DFT results

[PBEsol] LiFeSi2 (Cmcm, #63): mean density of states in a window of roughly ±0.2 eV centred on E_F = 0.544 states/eV per atom
[PBE] HfWN2 (P-6m2, #187), ordered P-6m2 structure with 62% unlike-atom pairs: volume per atom = 11.1 A^3/atom
[r2SCAN0] Na2SiO3 (Cmc21): calculated direct gap E_g,dir = 7.158 eV
[r2SCAN] Ti6CN5 (P2/m), +1.5% uniaxial strain along [010]: calculated E_g = 0.00 eV
[PBE] Ca3In (Fm-3m, #225), biaxially strained by +1.5% in the (111) plane, cell otherwise fixed: calculated E_g = 0.00 eV
[PBE] VSeO4 (P21/c), no spin (remark: doubtful: it includes the strain energy of another functional's geometry): total energy referenced to the ferromagnetically initialised calculation = 197.5 meV per V atom
[Stillinger-Weber (force field)] ordered Cd0.75Zn0.25Se (P-43m, #215) (remark: without LO-TO splitting): top zone-centre optical mode = 297 cm⁻¹
[PBEsol] LuScAl2O6 (Imm2, #44): calculated E_g = 3.80 eV
[PBE+U] KLaTi2O6 (Amm2, #38), [001], [100] shear strain component = +1.2% (remark: doubtful): harmonic mean of the directional hole effective masses = 1.270 m_0
[PBEsol] CuInSn (Cm): formation enthalpy = 0.02 eV atom⁻¹
[LDA] zinc-blende GaN (F-43m), +2.4% uniaxial strain along [001] (remark: without LO-TO splitting): top zone-centre optical mode = 552 cm⁻¹; vs experimental value: unstrained GaN (F-43m): highest zone-centre phonon 552 cm⁻¹
[PBEsol] Al3PAs2 (P3m1, #156), biaxial ε_∥ = +1%, (0001) plane: strain energy = 2.199 meV per atom, average in-plane stress (σ_xx + σ_yy)/2 (tensile > 0) = 1.623 GPa
[PBE+D3(BJ)] 1T-platinum(IV) selenide, biaxial ε_∥ = -2%, (0001) plane: mean density of states in a window of roughly ±0.2 eV centred on E_F = 0.238 states/eV per atom, ⟨v_F⟩ = 4.489 10⁵ m/s, strain energy = 9.710 meV per atom, average in-plane stress (σ_xx + σ_yy)/2 (tensile > 0) = -3.926 GPa
[HSE06] MgCdZn2O4 (Ima2, #46): calculated E_g = 2.51 eV
[PBE+D3] ordered In0.5Ga0.5Se (R3m, #160): volume per atom = 27.5 A^3/atom
[PBEsol] BaSrRu2O6 (Imm2, #44): longest O bond length in the first coordination shell = 1.994 Å
[MACE-MPA-0 (machine-learned potential)] AgPb3 (Pm-3m, #221): longitudinal wave velocity of the polycrystalline aggregate = 2.203 km s⁻¹, v_t (polycrystal) = 0.875 km s⁻¹, elastic Debye temperature θ_D = 96.78 K
[PBEsol] galena (PbS) (Fm-3m): bulk modulus K = 60 GPa; vs experimental value: bulk modulus 51 GPa (alpha, rock salt (B1), angle-dispersive powder XRD in DAC)
[PBE+U] NaBiTi2O6 (BNT) (R3, #146): calculated direct gap E_g,dir = 2.974 eV; vs experimental value: Bi0.5Na0.5TiO3 (rhombohedral perovskite, R3c): band gap 3.3 eV
[PBE+D3(BJ)] VSnS4 (C2/m, #12): mean density of states in a window of roughly ±0.2 eV centred on E_F = 0.437 states/eV per atom, degree of spin polarisation around E_F = 57.84 %, maximum site-projected spin moment = 0.774 Bohr magnetons
[PBEsol] CuAu-ordered GaP0.5As0.5: stiffness matrix element C44 = 58.12 GPa, Voigt-Reuss-Hill Poisson ratio ν_VRH = 0.256, H_V (empirical estimate) = 6.932 GPa, longitudinal wave velocity of the polycrystalline aggregate = 5.469 km s⁻¹, v_t (polycrystal) = 3.133 km s⁻¹, elastic Debye temperature θ_D = 371.1 K
[MACE-MPA-0 (machine-learned potential)] ordered In0.5Al0.5Sb (R3m, #160), at 0.5 gigapascals (remark: without LO-TO splitting): top zone-centre optical mode = 294 cm⁻¹
[PBE] Na2ZnMnO4 (P-6m2, #187): formation enthalpy = -1.30 eV atom⁻¹
[PBE] CdHg3S3Se (Amm2, #38): ρ = 6.694 g/cm³, average nearest-neighbour interatomic distance = 2.595 Å, lattice parameter a = 4.275 Å, cell length b = 8.542 Å, unit-cell parameter c = 12.08 Å, avg. NN distance at the Hg site (4 neighbors) = 2.619 Å